First-principles data

Pb$_{2}$ZrSnO$_{6}$ (space group No. 25) by vdW-DF-cx => calculated band gap E$_{g}$ 2.06 eV
Zn4SSe3 (space group Cm) by PBE0@PBE => calculated band gap E$_{g}$ 3.26 eV
GeSb$_{2}$Se$_{2}$Te$_{2}$, freestanding sheet, +1.2% in-plane biaxial strain by HSE06@PBE => calculated band gap E$_{g}$ 0.83 eV
TaOS (space group No. 65), at p = 2 GPa by PBE => calculated band gap E$_{g}$ 0.00 eV
Sc2CS (space group R3m) by PBEsol => calculated band gap E$_{g}$ 0.69 eV
Al3P2As (space group Imm2), +2% uniaxial strain along [001] by PBEsol => calculated band gap E$_{g}$ 1.26 eV
ordered PbZr$_{0.5}$Ti$_{0.5}$O$_{3}$ (space group No. 225) by r2SCAN0 => calculated band gap E$_{g}$ 4.89 eV
MgCdZn2O4 (space group P3m1) by GW (G0W0@PBE) => calculated band gap E$_{g}$ 1.48 eV
α-LiGaO$_{2}$, uniaxial strain ∥ [11$\bar{2}$0]: +2.4%, transverse dimensions constant by PBE0@PBE => calculated band gap E$_{g}$ 6.15 eV [experimental value: unstrained LiGaO2 (orthorhombic, Pna21): band gap = 5.6 eV]
Hf$_{2}$Au$_{3}$Ga$_{3}$ (space group No. 38), uniaxial strain ∥ [001]: -2.4%, transverse dimensions constant by PBEsol => calculated band gap E$_{g}$ 0.00 eV
TaNF (space group P3m1) by rev-vdW-DF2 => calculated band gap E$_{g}$ 0.00 eV
Ge3Sn3N8 (space group Pm) by HSE06@PBE => calculated band gap E$_{g}$ 1.68 eV
BaSrW2O8 (space group I-4), +2.25% biaxial strain in the (001) plane, other dimensions held by LDA => calculated band gap E$_{g}$ 4.35 eV
Mo4S3Se4Te (space group P3m1) by r2SCAN+D3(BJ) => calculated band gap E$_{g}$ 0.42 eV
K$_{2}$SiF$_{6}$ (space group No. 225) by GW (G0W0@PBE) => calculated band gap E$_{g}$ 12.41 eV [experimental value: optical gap = 9.6 eV (powder, 7.3 K, exciton peak in synchrotron VUV luminescence excitation spectrum)]
In$_{5}$GaN$_{6}$ (space group No. 156), +0.5% [0001] uniaxial strain by HSE06 => calculated band gap E$_{g}$ 0.71 eV